[GGA-PBEsol] rutile GeO2 [P4_2/mnm], under biaxial strain of -0.5% in the (001) plane: static dielectric constant = 13.6 [measured: unstrained GeO2 (P42/mnm): static permittivity = 14.5 (single crystal, in the basal plane, infrared reflectance)]
[GGA-PBEsol] Ag2H6SeSO10 [P1]: static dielectric constant = 7.6
[GGA-PBE] orthorhombic Pb2SnTiO6 [Amm2]: static dielectric constant = 32.8 [measured: Pb2SnTiO6 (alloy, P4mm): static permittivity = 941 (298 K, capacitance bridge)]
[GGA-PBE] trigonal Ga5AlN6 [P3m1]: static dielectric constant = 10.5
[r2SCAN+D3(BJ)-ATM] trigonal ordered ZnSe0.5S0.5 [P3m1], +2% strain applied along the [11-20] axis: static dielectric constant = 8.9
[GGA-PBEsol] PbFCl-type BaFBr, +2.4% strain applied along the [110] axis: static dielectric constant = 9.5
[r2SCAN meta-GGA] trigonal Sc2InN3 [P-3m1], under biaxial strain of -1% in the (10-10) plane: static dielectric constant = 39.4
[GGA-PBE] monoclinic Zr3GeO8 [C2/m]: static dielectric constant = 60.9
[GGA-PBE] KNO3 [R3m], +3% uniaxial strain along [1-100], other dimensions held: static dielectric constant = 5.5 [measured: unstrained KNO3 (niter, Pnma): static permittivity = 5]
[GGA-PBEsol] wurtzite ZnS [P6_3mc]: static dielectric constant = 8.9 [measured: ZnS (cubic, F-43m): static permittivity = 8.4]
[GGA-PBE] LiCdPO4 [I-4], +1.6% biaxial strain in the (110) plane, other dimensions held: static dielectric constant = 6.6
[GGA-PBEsol] orthorhombic ordered Ge0.5Si0.5O2 [Cmmm], at 6 GPa: static dielectric constant = 11.5
[GGA-PBE] 3C-SiC, at 6 GPa: static dielectric constant = 10.2 [measured: SiC (3C, F-43m) at ambient pressure: static permittivity = 10]
[GGA-PBE] defect chalcopyrite HgGa2Se4 [I-4] (remark: doubtful): static dielectric constant = 14.1
[GGA-PBEsol] α-cristobalite SiO2 [P43212]: static dielectric constant = 4.0 [measured: static permittivity = 3.81 (cristobalite, ceramic, microwave frequency)]
[GGA-PBEsol] zinc-blende CdS [F-43m], +3% strain applied along the [001] axis (remark: doubtful): static dielectric constant = 10.0 [measured: unstrained CdS (P63mc): static permittivity = 9.02 (single crystal, 300 K, component for shear acoustic mode)]
[GGA-PBE] hexagonal LaAgO2 [P6_3/mmc]: static dielectric constant = 12.5
[GGA-PBEsol] tetragonal Ba3ZrHf2O9 [P4/mmm], under biaxial strain of +1% in the (001) plane (remark: doubtful): static dielectric constant = 57.9
[DFT-LDA] rock-salt LiCl [Fm-3m]: static dielectric constant = 10.4 [measured: static permittivity = 11.95 (tabulated)]
[GGA-PBE] alpha-CsCl, under biaxial strain of -0.75% in the (110) plane: static dielectric constant = 9.7 [measured: unstrained CsCl (Pm-3m): static permittivity = 7.2]
[PBE+D3(BJ)] tetragonal YOI [P4/nmm]: static dielectric constant = 13.0
[GGA-PBEsol] wurtzite AlP [P6_3mc], under +3.38% shear between [11-20] and [0001]: static dielectric constant = 10.7 [measured: unstrained AlP (zincblende, F-43m): static permittivity = 9.8]
[GGA-PBEsol] CaZnO2 [P3m1]: static dielectric constant = 10.1
[GGA-PBEsol] ZrO2 [P42/nmc], +1% uniaxial strain along [110]: static dielectric constant = 55.9 [measured: unstrained ZrO2 (tetragonal, P42/nmc): static permittivity = 26 (ceramic, 298 K, at 100 kHz)]